Calculated properties

Q: What does AM05 give for the silver tin fluoride Ag₂SnF₆ (P3̄1m) (lattice parameters set to Na₂SnF₆ values)?
A: The calculated band gap is 0.8 eV.

Q: What does rev-vdW-DF2 give for PbSb2O6-type CaSb2O6 (P-31m) (-4.5% biaxial strain in the (0001) plane)?
A: The calculated smallest direct gap is 3.660 eV.

Q: What does MACE-MPA-0 (machine-learned potential) give for the potassium chromium oxide KCrO₂ (Cmcm)?
A: The volume is 13 Å³ per atom.
Experimentally, KCrO2 (R-3m) has a volume of 11.97 Å³/atom (diffraction).

Task: estimate the GFN1-xTB (tight binding) result for the gallium aluminum phosphide Ga₂AlP₃ (I4̄m2) (biaxial ε∥ = +1.5%, (001) plane).
Answer: energy relative to the unstrained cell 3.109 meV/atom and mean in-plane stress, positive in tension 1.495 GPa

Task: estimate the vdW-DF2 result for Na₃Sr₃P₂Sb (P6̄2m).
Answer: lowest optical phonon at the zone centre (negative if imaginary) 70.86 cm⁻¹

Task: estimate the GFN1-xTB (tight binding) result for In₂Ga₂BN₅ (I4̄m2).
Answer: volume 13 Å³ per atom

Task: estimate the MACE-MPA-0+D3(BJ) (machine-learned potential) result for Se₄O₉ (R3̄) (-3% biaxial strain in (0001), no Poisson relaxation) (remark: without LO-TO splitting).
Answer: highest zone-center phonon 720 cm⁻¹

Task: estimate the BLYP result for CrAg3Se4 (P-43m) (remark: doubtful: it includes the strain energy of another functional's geometry).
Answer: formation energy -0.2 eV per atom

Q: What does DFT-PBEsol give for SrCaNBr (R3̄m) (lattice parameters set to SrCaNI values) (remark: without LO-TO splitting)?
A: The highest zone-center phonon is 428 cm⁻¹.

Q: What does PET-MAD-S 1.6+D3(BJ) (machine-learned potential) give for K₂SeI₄ (I4/mmm)?
A: The volume is 41 Å³ per atom.

Q: What does DFT-PBEsol give for the magnesium tungsten silicide MgW₂Si₂ (P4/mbm)?
A: The formation energy is -0.1 eV per atom.

Task: estimate the MEAM (force field) result for NiCu₂ intermetallic (P3̄m1) ([112̄0] axis strained uniaxially by +0.75%).
Answer: volume 12 Å³ per atom

Task: estimate the MACE-MPA-0 (machine-learned potential) result for B11 TiAu (P4/nmm).
Answer: volume 17 Å³ per atom
Experiment gives TiAu (Pm-3m) a volume of 17.23 Å³/atom (diffraction).

Task: estimate the r2SCAN+D3(BJ) result for HfNbSe₂Te₂ (P3̄m1) (lattice parameters set to HfTiSe₂Te₂ values).
Answer: mean distance to the nearest neighbour 2.745 Å and mean distance from the Nb site to its 6 nearest neighbours 2.650 Å

Q: What does MEAM (force field) give for Mn2Fe2Ni (I4mm) (remark: without LO-TO splitting)?
A: The highest zone-center phonon is 252 cm⁻¹.

Task: estimate the PET-OMAD-S (machine-learned potential) result for La₂Zn₂PSbO₂ (P4mm) ([100] axis strained uniaxially by -1.5%).
Answer: energy relative to the unstrained cell 1.734 meV/atom and uniaxial stress, positive in tension -1.849 GPa